Calculated properties

When C13H10N4O5 (C2) at ambient pressure is measured, the volume is 9.89 Å³/atom (120 K, diffraction). According to r2SCAN+D3(BJ)-ATM, C$_{13}$H$_{10}$N$_{4}$O$_{5}$ [C2, monoclinic] (P = 0.5 GPa) has an average volume per atom of 9.3 A^3/atom.
According to DFT-r2SCAN, CuSnCl3 [Pm] has an average volume per atom of 27.4 A^3/atom.
According to BEEF-vdW, Ni$_{4}$Mo$_{3}$WSe$_{16}$ [C2, monoclinic] has an average volume per atom of 20.0 A^3/atom.
According to PET-OMAD-S (machine-learned potential), Cd$_{2}$SnHg$_{3}$Te$_{6}$ [Cm, monoclinic] (P = 4 GPa) has an average volume per atom of 25.8 A^3/atom.
According to r2SCAN+rVV10+SOC, Pb$_{4}$H$_{8}$N$_{2}$S$_{2}$ [C2/c, monoclinic] has an average volume per atom of 16.2 A^3/atom.
At the PET-MAD-S 1.6 (machine-learned potential) level, NaLiGeTeO$_{6}$ [R3, rhombohedral] (+1% isotropic strain within the (0001) plane) shows an average volume per atom of 11.8 A^3/atom.
In the lab, IrSn (P63/mmc) shows a volume of 19.05 Å³/atom (diffraction). At the DFT-PBEsol level, NiAs-type IrSn shows an average volume per atom of 19.2 A^3/atom.
At the DFT-PBEsol level, CaZnO$_{2}$ [Pmmn, orthorhombic] shows an average volume per atom of 11.6 A^3/atom.
In experiments on unstrained ScVO4 (I41/amd), the volume is 11.79 Å³/atom (296 K, diffraction). According to DFT-PBEsol, zircon-type ScVO4 [I41/amd] (-2.4% uniaxial strain along [001]) has an average volume per atom of 11.5 A^3/atom.
At the DFT-PBEsol level, Au$_{4}$Sn [I4/m, tetragonal] shows an average volume per atom of 18.1 A^3/atom.
At the HSEsol level, Ti5Co2 [C2/c] (at 10 GPa) (remark: doubtful: the cell's symmetry or starting geometry may have kept it from a lower structure) shows an average volume per atom of 13.8 A^3/atom.
At the DFT-r2SCAN level, Fe$_{11}$Si [Cmmm, orthorhombic] (P = 6 GPa) shows an average volume per atom of 11.2 A^3/atom.